First-principles data

Measurements on SrTiO3 (I4/mcm) find a volume of 11.84 Å³/atom (diffraction). At the DFT (LDA) level, tetragonal SrTiO3 (space group I4/mcm, No. 140) shows a mean atomic volume of 11.5 Å3/atom. At the MACE-MPA-0 (machine-learned potential) level, HfSn3Zr4N2 (space group Fmmm, No. 69) (fixed HfTi3Zr4N2 cell) (remark: without LO-TO splitting) shows a top zone-centre optical mode of 612 1/cm. At the PET-OMAD-S (machine-learned potential) level, ZrTe (space group P-6m2, No. 187) shows a Hill-averaged shear modulus G_H of 64.27 GPa, an isotropic Young's modulus in the Voigt–Reuss–Hill (VRH) scheme of 158.7 GPa, a stiffness matrix element C11 of 144.3 GPa, a stiffness matrix element C12 of 52.17 GPa, a stiffness matrix element C13 of 81.11 GPa and a stiffness matrix element C33 of 210.5 GPa. According to DFT-r2SCAN, K3ZnF6 (space group P-1, No. 2) (-1.5% biaxial strain parallel to (001)) has an a of 5.898 angstrom, a b-axis lattice constant of 5.905 angstrom, a unit-cell edge length c of 6.353 angstrom, a volumetric mass density of 3.057 g/cm³, a mean nearest-neighbour distance of 2.138 angstrom and a d_min(F–first shell) of 1.924 angstrom. At the DFT-PBEsol level, ZrZnInAl (space group Pmmm, No. 47) shows a Poisson's ratio (Hill) of 0.232, a longitudinal sound speed in the polycrystalline material of 5.327 km s⁻¹, an isotropic aggregate V_S of 3.148 km s⁻¹ and a θ_D^el of 396.5 K. According to MACE-MPA-0 (machine-learned potential), YBi3O4Se2 (space group Amm2) has a highest Gamma-point phonon wavenumber of the calculated cell of 504.4 1/cm and a mixing enthalpy with respect to I4/mmm Bi2O2Se and I4/mmm Y2O2Se of 13.91 meV atom⁻¹. At the DFT-r2SCAN level, RhAsSe (space group P213) shows a low-frequency dielectric constant of 22.5. According to DFT-HSE06, RbAgPtF6 (space group P312) has a theoretical lowest direct band-gap energy E_dir of 4.239 eV. At the PET-OMAD-S+D3(BJ) (machine-learned potential) level, Zr2N2Se (space group P63/mmc, No. 194) (-1% biaxial strain parallel to (0001)) shows a mean atomic volume of 14.4 Å3/atom. At the r2SCAN-L level, CdZnIn4O8 (space group R3m) (remark: doubtful: it includes the strain energy of another functional's geometry) shows an E_f of -1.66 eV atom⁻¹. According to BEEF-vdW, LiMg2Ir3Ni3Ga3 (space group Imm2) has an E_f of -0.40 eV atom⁻¹. At the DFT-PBEsol level, ScAl4As5 (space group I-4) shows an E_f of -0.48 eV atom⁻¹.